Calculated properties

According to HSE, Ce substituting for Sr (CeSr) in K2NiF4-type strontium orthotitanate (sublattice concentration 1/10) has a calculated widest gap near the Fermi level of 2.260 eV and a calculated gap between filled and empty levels of 0.000 eV. In the lab, undoped Sr2TiO4 (I4/mmm) shows a band gap of 3.52 eV (powder, 295 K, diffuse reflectance).
At the r²SCAN level, Mg substituting for In (MgIn) in Hf-Ti-In compound Hf3Ti2In3 (P63/mcm) (16.7% Mg doping) shows a lattice constant a of 8.281 Å, a lattice constant c of 5.555 Å, a mean distance from the doped site to its 11 nearest neighbours of 3.000 Å and a change in volume per atom of -0.100 %.
According to r²SCAN, the (110) surface of Nb2Ni2GeSi (Pmc21) (9.8 Å film) has a calculated band gap of 0.00 eV.
At the GGA-PBEsol level, a (11-20) slab of ordered Hf1.5Zr0.5CN (R3m) (film thickness 6.5 Å) shows a surface energy of 3.41 J/m².
According to r²SCAN, a (11-20) slab of Pb2SSnTe2 (P-3m1) (film thickness 8.8 Å) has an ionization potential of 4.57 eV.
According to r²SCAN, the (010) surface of Ni7Zn3 (C2/m) (5.4 Å film) (remark: doubtful) has a work function of 4.80 eV.
According to PET-OMAD-S (machine-learned potential), the Ag-Cu compound Ag9Cu (C2/m) has a bulk modulus of 118 GPa.
At the HSE level, a (11-20) slab of BaRhBiO6 (barium rhodium bismuth oxide) (P312) (film thickness 8.1 Å) shows an electron affinity of 5.67 eV.
According to rev-vdW-DF2, Ga substituting for In (GaIn) in FIn2NSr6 (Fm-3m) (sublattice concentration 1/8) (remark: doubtful: it includes the strain energy of another functional's geometry) has a substitution energy of 0.33 eV.
At the BEEF-vdW level, a (100) slab of Co-Pt compound CoPt5 (Cmmm) (film thickness 7.7 Å) shows a net magnetic moment of 0.55 μB per atom.
According to GGA-PBEsol, Bi substituting for S (BiS) (site 1 of 2) in InPS2Se2 (P1) (sublattice concentration 1/12) has a calculated gap between filled and empty levels of 0.305 eV.
According to GGA-PBEsol, H substituting for O (HO) (site 1 of 3) in thortveitite-type calcium pyroarsenate (C2/m) (sublattice concentration 1/21) (remark: doubtful: the cell's symmetry or starting geometry may have kept it from a lower structure) has a substitution energy of 3.20 eV.
At the r²SCAN level, Ge substituting for Cd (GeCd) in wurtz-stannite Ag2CdS4Si (sublattice concentration 1/4) shows a lattice constant a of 7.935 Å, a lattice constant b of 6.904 Å, a lattice constant c of 6.524 Å, a mean distance from the doped site to its 4 nearest neighbours of 2.599 Å and a change in volume per atom of 0.406 %.
According to r²SCAN, a neutral Sr vacancy (VSr) in BaSr2ZnF8 (barium strontium zinc fluoride) (P2/m) (36-atom simulation cell) has a net spin moment of the cell of 2 μB and a largest spin moment on one atom of 0.173 μB.
According to r²SCAN, a neutral H vacancy (VH) (site 2 of 5) in F4H5InNO (P-1) (24-atom simulation cell) has a calculated widest gap near the Fermi level of 3.413 eV and a calculated gap between filled and empty levels of 2.260 eV.
At the rVV10 level, diindium pentatelluride(II) shows a volume of 35.8 Å³ per atom. As measured, In2Te5 (C2/c) has a volume of 35.19 Å³/atom (diffraction).
According to HSE, a (11-20) slab of AlCdSbSe (R3m) (film thickness 6.5 Å) has a surface energy of 0.47 J/m².
At the HSE level, the neutral N self-interstitial (N(i)) in Zr5TiN6 (zirconium titanium nitride) (P-3m1) (36-site supercell, all Δμ = 0 relative to the elemental phases) (remark: doubtful: it includes the strain energy of another functional's geometry) shows a formation energy of 2.83 eV.
At the GGA-PBEsol level, a (11-20) slab of AcGaF6 (actinium gallium fluoride) (R-3m) (film thickness 7.1 Å) shows an ionization potential of 9.16 eV.
According to HSE, the (110) surface of Hf2MoPd (Fm-3m) (11.5 Å film) has a work function of 4.24 eV.
At the r²SCAN level, the neutral Ge self-interstitial (Ge(i)) in SnGe11 (tin germanide) (C222) (24-atom simulation cell) shows a density of states within about 0.4 eV of the Fermi level of 0.272 states/eV per atom.
According to HSE, the (100) surface of Ra2MgF6 (I4/mmm) (4.1 Å film) has a calculated smallest direct gap of 7.917 eV.
At the HSE level, Sb substituting for P in Al4N3P (Pm) (1 in 4) shows a lattice constant a of 5.324 Å, a lattice constant b of 3.301 Å, a lattice constant c of 5.808 Å, a mean distance from the doped site to its 4 nearest neighbours of 2.443 Å and a change in volume per atom of 2.596 %.
At the r²SCAN level, a (110) slab of Mg-Sc-Co compound Mg2Sc2Co (I4/mmm) (film thickness 8.8 Å) (remark: doubtful) shows a density of states within about 0.2 eV of the Fermi level of 0.539 states/eV per atom.